Computed values

Crystal & Symmetry & Case & Theory & Remark & Result & experiment \\
\hline
tetragonal Ni2CuAl & #123 & - & DFT-PBEsol & - & elastic constant C13 163.7 GPa; elastic constant C33 240.8 GPa; elastic constant C44 142.4 GPa; direction-averaged ωp 3.895 eV; intraband plasma energy for polarisation parallel to the basal plane 3.358 eV; ħω_p,c 4.793 eV & - \\
orthorhombic LiSi2P3 & #44 & - & SCAN+rVV10 & - & effective mass of electrons 0.32 m_0 & - \\
tetragonal La3O4I & #123 & - & SG4 & doubtful & hole conductivity effective mass (directional harmonic mean) 2.182 m_0 & - \\
orthorhombic VCrPt4 & #47 & ε_[010] = -3%, uniaxial & DFT-HSE06 & doubtful: the cells may be in different spin or electronic states, so their differences needn't come from the stated change & mean atomic volume 14.9 Å³ per atom & - \\
Zn5Se3STe & Cm & +1% biaxial strain in the (001) plane & DFT (LDA) & - & E_strained − E_unstrained 1.254 meV atom⁻¹; mean in-plane normal stress in the tension-positive convention 0.903 GPa & - \\
cubic MgLuCu2 & #225 & - & HISS & - & N(E) within ~0.2 eV of EF 0.561 states/eV per atom; average band velocity magnitude at EF 6.769 10⁵ m/s; Voigt–Reuss–Hill shear modulus 23.70 GPa; VRH-averaged elastic modulus E 63.99 GPa; elastic constant C11 101.1 GPa; elastic constant C12 56.13 GPa & - \\
trigonal Ba2SeH2 & #164 & under 2 GPa & DFT-r2SCAN & - & theoretical electronic band gap 2.32 eV & - \\
tetragonal SrS2 & #140 & - & DFT-PBEsol & without LO-TO splitting & highest phonon wavenumber at q = 0 (without LO–TO splitting) 476 1/cm & SrS2 (C2/c): highest zone-centre phonon 474 cm⁻¹ (nanostructure, Raman) \\
Zr2InN & R3m & - & DFT-HSE06 & - & theoretical electronic band gap 0.00 eV & - \\
tetragonal LiNaAl2S4 & #82 & - & DFT-PBEsol & - & ΔEf -1.24 eV/atom & - \\
monoclinic Zr3S3SeTe2 & #8 & - & rVV10 & - & mean atomic volume 26.8 Å³ per atom & - \\
monoclinic CdTe & #5 & - & DFT-PBEsol & - & mean atomic volume 30.3 Å³ per atom & CdTe (F-43m): volume 34.01 Å³/atom (diffraction) \\
rhombohedral BeZnSeTe & #160 & - & PET-OMat-S (machine-learned potential) & - & mean atomic volume 23.1 Å³ per atom & - \\
HfTiNbN3 & I4mm & at 4.5 GPa & DFT-r2SCAN & - & mean atomic volume 10.6 Å³ per atom & - \\
tetragonal Sr3CaZn2 & #123 & - & DFT-PBEsol & - & elastic constant C33 35.92 GPa; elastic constant C44 16.53 GPa; direction-averaged ωp 2.966 eV; intraband plasma energy for polarisation parallel to the basal plane 3.217 eV; ħω_p,c 2.387 eV; directionally averaged resistivity–mean free path product 24.72 10⁻¹⁶ Ω m² & - \\
cubic antiperovskite Ba3SnO & - & - & SCAN & - & mean atomic volume 32.6 Å³ per atom & volume 32.34 Å³/atom (diffraction) \\
monoclinic Ca4H6BrCl & #12 & +1.5% (010) biaxial strain & DFT-PBEsol & - & total (electronic + ionic) dielectric constant 14.6 & - \\
Y3RuAu2 & P4/mmm & - & DFT-HSE06 & - & N(E) within ~0.2 eV of EF 0.501 states/eV per atom & - \\
tetragonal BaSrCa2P2O & #107 & ε_[001] = -0.5%, uniaxial & DFT-r2SCAN & without LO-TO splitting & highest phonon wavenumber at q = 0 (without LO–TO splitting) 381 1/cm & - \\
tetragonal Ba2MgF6 & #139 & +0.75% (001) biaxial strain & DFT-PBEsol & - & theoretical smallest valence-to-conduction band gap at the same k-point 6.996 eV & - \\
trigonal RbHgScF6 & #149 & - & DFT-HSE06 & - & theoretical smallest valence-to-conduction band gap at the same k-point 5.416 eV & - \\
rhombohedral SrNiF6 & #166 & -1.5% (11-20) biaxial strain & DFT-r2SCAN & - & E_strained − E_unstrained 2.311 meV atom⁻¹; mean in-plane normal stress in the tension-positive convention -2.142 GPa & - \\
BaSr2O3 & P-3m1 & - & PET-OMat-S (machine-learned potential) & - & elastic constant C44 48.57 GPa; νH 0.244; polycrystalline P-wave velocity 5.148 km/s; aggregate shear-wave velocity VS 2.997 km/s; Debye characteristic temperature from elastic data 370.6 K & - \\
rhombohedral Pb4SnSSe4 & #160 & - & PET-MAD-S 1.6 (machine-learned potential) & without LO-TO splitting & highest phonon wavenumber at q = 0 (without LO–TO splitting) 210 1/cm & - \\